Calculated properties

Compound	Symmetry	Case	Theory	Result	measured
MgCd2STe2	Imm2	-	DFT-LDA	electron effective mass m* 0.11 m0	-
ordered Sc0.5In0.5N	P4/mmm	under uniaxial strain of +0.75% in the [001] direction	GGA-PBEsol	mean atomic volume 11.9 A^3/atom	-
α-GeTe	R3m	-	GGA-PBE	mean atomic volume 28.1 A^3/atom	GeTe (Fm-3m): volume = 27.16 Å³/atom (diffraction)
ordered YIn0.5Ga0.5O3	P-6m2	-	GGA-PBEsol	electron effective mass m* 0.38 m0	-
BP	Fm-3m	-	GGA-PBEsol	DOS within ~0.2 eV of E_F 0.374 states/eV per atom; average Fermi velocity 10.94 10⁵ m/s; energy relative to zinc blende 981.9 meV atom⁻¹	-
Hf2Rh	I4/mcm	-	PET-OMAD-S (machine-learned potential)	C11 169.9 GPa; C12 135.2 GPa; C13 92.53 GPa; C33 147.9 GPa; C44 12.22 GPa	-
Ge2Ga2Te5	R3m	-	rev-vdW-DF2	formation energy -0.15 eV atom⁻¹	-
ordered Cd0.75Zn0.25Te0.5Se0.5	Pm	ε_biax = -0.75% in the (001) plane	GGA-PBEsol	electron effective mass m* 0.06 m0	-
ordered W2Ga0.5Al0.5C	P-6m2	+1% uniaxial deformation along [0001], cell otherwise fixed	DFT-LDA	DOS within ~0.2 eV of E_F 0.565 states/eV per atom	-
CsAuO	Cmcm	-	GGA-PBE	calculated smallest valence-to-conduction band gap at the same k-point 1.652 eV	-
TlNa2AgO2	I4mm	-	GGA-PBE	calculated smallest valence-to-conduction band gap at the same k-point 1.337 eV	-
InGa2N3	R3	ε_biax = +1.2% in the (0001) plane	SevenNet-0 (machine-learned potential)	E(ε) − E(0) 3.556 meV atom⁻¹; average in-plane normal stress (+ tensile, − compressive) 3.522 GPa	-
zincblende AlP	-	-	HSE	calculated smallest valence-to-conduction band gap at the same k-point 4.434 eV	smallest direct gap = 3.62 eV
NdMnO3	Pnma	-	PBE+U	lattice parameter along the a axis 5.948 Å; cell length b 7.648 Å; cell length c 5.475 Å	a = 5.837 Å (single crystal, 295 K, powder X-ray diffraction, on the paper's own axes)
Cu2CdSiSe4	I-4	-	GGA-PBEsol	calculated smallest valence-to-conduction band gap at the same k-point 0.424 eV	-
HfZrNb2O8	Pm	-	MACE-MPA-0 (machine-learned potential)	B_0 150 GPa	-
CsCl-type InRh	Pm-3m	-	GGA-PBEsol	B_0 175 GPa	-
BiTeCl	P63mc	ε_biax = +1% in the (0001) plane	PBE+D3(BJ)	calculated smallest valence-to-conduction band gap at the same k-point 1.133 eV	BiTeCl (P63mc): band gap = 0.77 eV (an absorption edge that doping may raise slightly, at 5 K, by infrared transmission, on thin flakes)
wurtzite GaP	P63mc	-	GGA-PBE	calculated band gap 1.27 eV	GaP (P63mc): band gap = 2.19 eV (nanostructure, film, 10 K, photoluminescence excitation)
InScO3	R32	+2.25% shear strain between [1-100] and [0001]	DFT-LDA	electron effective mass m* 0.35 m0	-
L10 CoPt	-	-	GGA-PBE	DOS within ~0.2 eV of E_F 1.068 states/eV per atom; average Fermi velocity 3.932 10⁵ m/s; spin polarization near the Fermi level -62.41 %; maximum spin magnetic moment on a single atom 1.845 μB	ordered moment = 1.7 μB (for Co, on a powder)
Sc2Te3	-	free-standing 2D crystal	HSE	E_vac − E_CBM 4.44 eV	-
Ni4InBi	P-6m2	8 GPa	PET-OMat-S (machine-learned potential)	mean atomic volume 13.9 A^3/atom	-
Al2AsSb	Cm	-	GGA-PBEsol	mean atomic volume 20.4 A^3/atom	-